Within HSE06, Sr6AlInO2 [Fm-3m, No. 225] (remark: doubtful: it includes the strain energy of another functional's geometry) is found to have an excess enthalpy over a mechanical mixture of Pm-3m Sr3InO and Pm-3m Sr3AlO of -0.144 meV per atom.

The (11-20) surface of Fe5Ge [P-3m1] (8.0 Å film) was studied in SOGGA, where its electronic density of states near the Fermi level (within about 0.2 eV) equals 0.969 states/eV per atom, its spin polarization near EF equals -27.63 % and its maximum atom-resolved spin moment equals 2.537 μB.

Within rev-vdW-DF2, neutral hydrogen at an interstitial site (H_i) in Cr3As [Pm-3n, No. 223] (supercell size: 32 atoms) is found to have an electronic density of states near the Fermi level (within about 0.4 eV) of 0.914 states/eV per atom.

Within PBEsol, a neutral oxygen interstitial (O_i) in Ti6Sn2O [P-3m1, No. 164] (27-atom cell, chemical potentials of the pure elements) is found to have an E_form of -3.3 eV.

Within WC, sulfur-site chlorine (Cl_S) (site 6 of 8) in CdZn7S8 [Pm, No. 6] (1/16 substitution) is found to have a calculated largest energy gap near the Fermi level of 1.594 eV and a calculated HOMO-LUMO gap of 0.000 eV.

In2AlP2As [Cm, No. 8] was studied in r2SCAN50+SOC, where its calculated largest energy gap near the Fermi level equals 3.853 eV and its calculated HOMO-LUMO gap equals 3.853 eV.

Cobalt-site zinc (Zn_Co) (site 1 of 2) in LaYCo2 [C2, No. 5] (1/14 substitution) was studied in vdW-DF-cx (remark: doubtful: it includes the strain energy of another functional's geometry), where its substitution energy E_sub equals -0.4 eV.

Y6Rh4Zn5Au [Amm2] was studied in PBEsol, where its electronic density of states near the Fermi level (within about 0.4 eV) equals 0.721 states/eV per atom.

A neutral Ge interstitial in Y6ZnGeN8 [P-42m] (32-atom cell, from the pure elements) was studied in PET-OMat-S (machine-learned potential), where its E_form equals 0.2 eV.

A neutral Ba vacancy in BaYF5 [P4/mmm] (28-atom cell, from the pure elements) was studied in WC (remark: doubtful: it includes the strain energy of another functional's geometry), where its E_form equals 13.8 eV.

SrCuAs [P-6m2] was studied in PBEsol, where its θD from elastic constants equals 320.4 K.

Within evGW@r2SCAN, Sr6ZrO8 [Fm-3m] is found to have a calculated largest energy gap near the Fermi level of 6.086 eV and a calculated HOMO-LUMO gap of 6.086 eV.

Within LDA, SrAg2S2 [P-3m1, No. 164] (remark: doubtful: it includes the strain energy of another functional's geometry) is found to have a formation energy of -0.9 eV atom⁻¹.

Within PBEsol, a Pt7Ni2(11-20) slab [P-31m, No. 162] (7.1 Å thick film) is found to have a vacuum work function of 5.6 eV.

EuRhAl4Si2 [P4/mmm] was studied in PBEsol, where its a-axis lattice constant equals 4.143 Å and its cell length c equals 8.198 Å. Experimentally, EuRhAl4Si2 (P4/mmm) has a = 4.176, c = 8.289 Å (single crystal, 295 K, single-crystal X-ray diffraction).

a CoPtCu2(100) slab [I4/mmm, No. 139] (7.3 Å thick film) was studied in PET-OMat-S (machine-learned potential), where its E_surf equals 1.8 J/m2.

Sn substituting for In (next to 4 As) in In4AlN2As3 [Cm] (1 in 12) was studied in PBEsol, where its electronic density of states near the Fermi level (within about 0.4 eV) equals 0.133 states/eV per atom.

A (101) thin film of manganese(II) nitride (~11 Å thick, outermost Mn replaced by Co) was studied in HSE06 (remark: doubtful), where its vacuum work function equals 4.4 eV.

CaMg2CdTe2Se2 [I4/mmm, No. 139] was studied in r2SCAN (remark: doubtful: the cell and its end members may not have kept one structure), where its excess enthalpy over a mechanical mixture of I4/mmm CaMg2CdSe4 and I4/mmm CaMg2CdTe4 equals 26.76 meV per atom.

a MoPt4(100) slab [I4/m, No. 87] (6.2 Å thick film) was studied in HSE06, where its vacuum work function equals 5.2 eV.

Chromium-site vanadium (12-fold site) in Cr23C6 [Fm-3m, No. 225] (1/23 substitution) was studied in r2SCAN, where its a-axis lattice constant equals 10.50 Å, its average bond length at the dopant site (12 nearest neighbors) equals 2.558 Å and its atomic volume change ΔΩ/Ω0 equals 0.447 %.

HgZnSe2 [I-42d, No. 122] was studied in PET-OMat-S (machine-learned potential), where its formation energy equals -0.4 eV atom⁻¹.

Within SevenNet-0 (machine-learned potential), gallium-site indium (In_Ga) in WZ gallium arsenide (1/18 substitution) is found to have a substitution energy E_sub of 0.3 eV.

Within PBEsol+DMFT, NbV4Mn5 [P4/mmm] is found to have a largest long-lived d-shell local moment in the paramagnetic state of 0.130 μB, an instantaneous d-shell moment (maximum over sites) of 1.881 μB and a mass enhancement m*/m of 1.252.